First-principles data

| compound | space group | case | method | remark | result | expt. |
|---|---|---|---|---|---|---|
| Y17SbB36 | R-3m | - | HSE06 | - | DOS within ~0.4 eV of E_F 0.216 states/eV per atom | - |
| rhombohedral double perovskite Ba2BiTaO6 | - | point defect Sb(Bi), site fraction 1/4 | HSE06 | - | calculated widest gap in the density of states around E_F 3.445 eV; calculated energy separation between the highest filled and lowest empty states 3.445 eV | Ba2BiTaO6 (R-3): band gap = 3.2 eV (film, 40 nm, optical absorption) |
| K4TlInCl6 | C2/m | - | r²SCAN+SOC | - | volume 32 Å3/atom | - |
| Ti6CN2O3 | C2/m | (1 0 0)-oriented surface, 19.1 Å thin film | HSE12 | - | workfunction 2.0 eV | - |
| NbMoO5 | P4/nmm | point defect N(O) (next to 1 Nb), site fraction 1/20 | mBEEF | - | DOS within ~0.4 eV of E_F 0.276 states/eV per atom | - |
| Nb2CSe2 | P-3m1 | isolated sheet, 2 monolayers | vdW-DF-C09 | - | workfunction 5.3 eV | - |
| In2GaP2As | P-3m1 | (11-20)-oriented surface, 9.5 Å thin film | r²SCAN | - | surface energy per unit area 0.4 J m-2 | - |
| ZnIn6P5As2 | C2 | middle pair | HSE06 | doubtful: it includes the strain energy of another functional's geometry | binding energy E_b of the defect pair (negative for attraction) 0.016 eV | - |
| Rh2CoAl | Fm-3m | - | LDA | - | DOS within ~0.2 eV of E_F 1.413 states/eV per atom; ⟨v_F⟩ 1.452 10⁵ m/s; spin polarization near the Fermi level -84.18 %; largest local spin magnetic moment μ_spin 1.886 μB | - |
| In2AlNP2 | Imm2 | (0 1 0)-oriented surface, 7.9 Å thin film | r²SCAN+D3(BJ) | - | surface energy per unit area 1.0 J m-2 | - |
| ZrSnO4 | I-4m2 | (1 0 0)-oriented surface, 9.9 Å thin film | rigid-ion Morse (force field) | - | surface energy per unit area 1.9 J m-2 | - |
| Sc3RhCo2 | P4/mmm | (1 0 1)-oriented surface, 11.8 Å thin film | HSE06 | - | spin polarization near the Fermi level 20.65 %; largest local spin magnetic moment μ_spin 1.889 μB | - |
| WMo2Al8 | C2/m | (1 0 0)-oriented surface, 4.5 Å thin film | PBEsol | - | workfunction 4.1 eV | - |
| Mg8ScPt6 | R-3 | (11-20) surface, 7.7 Å film | PBEsol | - | surface energy per unit area 1.4 J m-2 | - |
| Ba5Au2O8 | I4/mmm | neutral point defect O(i), 30-atom cell, μ_i = μ_i(pure element) | HSE06 | doubtful: it includes the strain energy of another functional's geometry | E_f 1.6 eV | - |
| LaScPd2 | P4/mmm | - | WC | - | DOS within ~0.2 eV of E_F 0.943 states/eV per atom; ⟨v_F⟩ 4.150 10⁵ m/s | - |